First-principles data

## CsRbZrCl6 [F-43m], +0.8% uniaxial strain along [110]
HSE06@PBE results
calculated energy band gap: 5.36 eV

## ScCu2InO4 [P-3m1]
MACE-MPA-0 (machine-learned potential) results
G_H: 36.15 GPa
Hill Young's modulus E_H: 98.79 GPa
C11: 175.5 GPa
C12: 71.14 GPa
C13: 86.01 GPa
C33: 316.2 GPa

## ordered SnS0.5Se0.5 [Pmn21]
rev-vdW-DF2 results
calculated density: 5.576 g cm⁻³
mean nearest-neighbour distance: 2.716 angstrom
unit-cell parameter a: 4.109 angstrom
length of lattice vector b: 11.47 angstrom
cell length c: 4.405 angstrom
mean distance d_avg of the 3 nearest atoms from the Sn site: 2.746 angstrom

## Rb2KNi2O4 [Cmcm]
PBE+U results
net magnetic moment μ: 0.00 μ_B/atom

## Ge2BiSbTe5 [P1], P1 order with 56% unlike pairs
PBE0 results
remark: doubtful: it includes the strain energy of another functional's geometry
energy relative to the ordered Cm structure: -9.798 meV atom⁻¹

## ordered MoSSe0.5Te0.5 [P3m1], -0.5% biaxial strain in the (0001) plane
rVV10 results
calculated energy band gap: 0.36 eV

## indium(II) sulfide [P63/mmc]
PBE0 results
calculated energy band gap: 2.34 eV
measured: InS (β, orthorhombic, Pnnm): band gap 2.07 eV (indirect)

## B2 LiPd
DFT-PBE results
average volume per atom: 13.5 Å³ per atom
measured: volume 13.31 Å³/atom (diffraction)

## Ni3Ag3Sn2 [Pmm2]
DFT-PBE results
average DOS within approximately ±0.2 eV of the Fermi level: 0.601 states/eV per atom

## CoAl3 [Pm-3m]
CHGNet 0.3.0 (machine-learned potential) results
average volume per atom: 13.7 Å³ per atom

## VWN2 [Pmm2], +2.4% biaxial strain in the (001) plane
DFT-PBEsol results
maximum first-shell bond length around vanadium: 2.146 angstrom
strain component in the direction normal to (001): -1.232 %

## carborundum [P3m1], +1.12% shear strain between [0001] and [1-100]
DFT-PBEsol results
mean nearest-neighbour distance: 1.883 angstrom
distance from silicon to the closest atom in its first coordination shell: 1.882 angstrom
maximum first-shell bond length around silicon: 1.895 angstrom

## ZrW3Si4 [Pmm2], +1.5% shear strain between [001] and [010]
DFT-PBE results
average DOS within approximately ±0.2 eV of the Fermi level: 0.420 states/eV per atom

## YSc6InN8 [Pmm2]
MACE-MPA-0 (machine-learned potential) results
remark: without LO-TO splitting
highest-frequency Γ mode without LO–TO splitting: 599 cm⁻¹

## Bi2FeAlO6 [P4/mmm]
DFT-PBE results
net magnetic moment μ: 0.24 μ_B/atom

## AgBiF4 [Cmmm]
RPBE results
average volume per atom: 19.5 Å³ per atom

## ordered ScIn0.5Ga0.5O3 [R3], +3% shear strain between [0001] and [11-20]
DFT-PBEsol results
remark: doubtful
hole conductivity effective mass (directional harmonic mean): 1.922 m0

## Mg2Cd2S3Se [Cmmm], -1% biaxial strain in the (010) plane
PBEsol+D3(BJ) results
total energy per atom referenced to zero strain: 2.324 meV atom⁻¹
⟨σ_∥⟩ (tension positive): -2.038 GPa

## ZrSiC2 [R3m]
PET-OMAD-S+D3(BJ) (machine-learned potential) results
G_H: 54.71 GPa
Hill Young's modulus E_H: 147.9 GPa
C11: 282.0 GPa
C12: 91.89 GPa
C13: 105.4 GPa
C33: 337.0 GPa

## Sr3Nb2HfO9 [P-3m1]
SevenNet-l3i5 (machine-learned potential) results
C44: 90.65 GPa

## Sn2Mo2N5F5 [Pm], +2.25% shear strain between [001] and [010]
PET-MAD-S 1.6 (machine-learned potential) results
remark: doubtful: the cells may differ in a second way, such as a distortion that only some of them made, so their differences needn't come from the stated change
total energy per atom referenced to zero strain: -35.56 meV atom⁻¹
shear stress component: 0.470 GPa

## Co2Ni3Cu3 [P4mm], +2% biaxial strain in the (110) plane, other dimensions held
EAM (force field) results
total energy per atom referenced to zero strain: 8.391 meV atom⁻¹
⟨σ_∥⟩ (tension positive): 5.622 GPa

## WNbSi4 [P4/mmm]
r²SCAN+rVV10 results
enthalpy of formation: -0.39 eV/atom

## zinc germanium dinitride [P-6m2]
r²SCAN+rVV10 results
remark: doubtful: the k-mesh, or the interpolation on it, may be too coarse
average DOS within approximately ±0.2 eV of the Fermi level: 0.320 states/eV per atom